Computed values

| Formula | Symmetry | Case | Method | Remark | Result | experiment |
|---|---|---|---|---|---|---|
| AgNCO | P21/m, No. 11 | under 3 GPa pressure | SevenNet-l3i5+D3(BJ) (machine-learned potential) | - | V/N 13.0 Å³/atom | AgNCO (P21/m) at ambient pressure: volume 14.89 Å³/atom (diffraction) |
| manganese carbodiimide | P-6m2, No. 187 | keeping the FeCN2 lattice | DFT-PBEsol | - | total magnetic moment per atom 0.00 μ_B/atom | - |
| KBaBi | F-43m, No. 216 | - | CAM-B3LYP | without LO-TO splitting | highest phonon wavenumber at q = 0 (without LO–TO splitting) 110 cm⁻¹ | - |
| InGaCuO4 | R3m, No. 160 | - | r2SCAN+D3(BJ) | - | total magnetic moment per atom 0.14 μ_B/atom | - |
| orthorhombic MnCoSi | Pnma, No. 62 | uniaxial [010] strain of +2%, laterally clamped | DFT (r2SCAN) | - | total magnetic moment per atom 1.33 μ_B/atom | - |
| HfRhPb | Pnma, No. 62 | +1.5% uniaxial deformation along [100] | hybrid DFT (HSE06) | - | DOS near EF (about ±0.4 eV) 0.454 states/eV per atom | - |
| K2TaBr6 | Fm-3m, No. 225 | biaxial ε∥ = +1.5%, (001) plane | DFT (r2SCAN) | - | V/N 32.3 Å³/atom | - |
| Y4SiPTeSe | Imma, No. 74 | C2/m-type order, 100% pairs of dissimilar atoms | DFT (r2SCAN) | - | DOS near EF (about ±0.4 eV) 0.241 states/eV per atom; energy difference ΔE with respect to the P2/m ordered configuration 74.67 meV atom⁻¹ | - |